C9H8N4 (P42/n): theory against experiment

### Volume
| source | value | notes |
|---|---|---|
| measured | 11.15 Å³/atom | 130 K, diffraction |
| r2SCAN+rVV10 | 10.6 Å³/atom | calculated |